HISS+SOC run on rhombohedral InGaP₂ (112̄0) surface in R3̄m, No. 166, film thickness 8.0 Å finished: ionization potential (IP) = 5.56 eV
SevenNet-l3i5 (machine-learned potential) run on monoclinic La₂Ag₃Cu₂ in C2/m, No. 12, Au substitutional on Ag (11-fold site), sublattice concentration 1/12 finished: substitution energy = -0.72 eV
PBEsol run on cubic uranium dodecaboride in Fm3̄m, No. 225 finished: cell volume per atom = 7.8 Å³/atom [expt.: volume 8.01 Å³/atom (diffraction)]
PET-OMAD-S (machine-learned potential) run on orthorhombic RuWO₅ (110) surface in Pmma, No. 51, film thickness 4.0 Å finished: surface energy = 1.43 J/m²
TM run on AgSb2Te4 in R-3m, sheet, 2 layers finished: work function Φ = 4.78 eV
HSE06 run on rhombohedral RbScS₂ (112̄0) surface in R3̄m, No. 166, film thickness 11.4 Å finished: calculated minimum vertical band gap = 2.958 eV
r2SCAN run on Ba₂SrZn, (110) thin film, thickness of about 8 Å, with substitution of the outermost Ba by Ca finished: work function Φ = 2.70 eV
rev-vdW-DF2 run on rhombohedral Sn₂SSe₃ in R3̄m, No. 166 finished: formation enthalpy = -0.37 eV per atom
LDA+U+SOC run on alpha-uranyl oxide in P3̄m1, No. 164, N substitutional on O (2-fold site), sublattice concentration 1/27 finished: calculated largest energy gap near the Fermi level = 0.944 eV, calculated ε(lowest unoccupied) − ε(highest occupied) = 0.000 eV [expt.: UO3 (P-3m1): band gap 2.26 eV (film, UV-vis spectroscopy)]
HSE06+D3(BJ) run on orthorhombic TaMoSe₄ in Pmma, No. 51, 2D form, number of layers: 2 finished: calculated Eg = 0.00 eV
LDA run on tetragonal Nb₄Mo (110) surface in I4/m, No. 87, film thickness 5.1 Å (remark: doubtful: it includes the strain energy of another functional's geometry) finished: surface energy = 2.99 J/m²
r2SCAN run on tetragonal silver tetraiodocadmate (101) surface in I4̄2m, No. 121, film thickness 11.3 Å finished: conduction band minimum below the vacuum level = 3.66 eV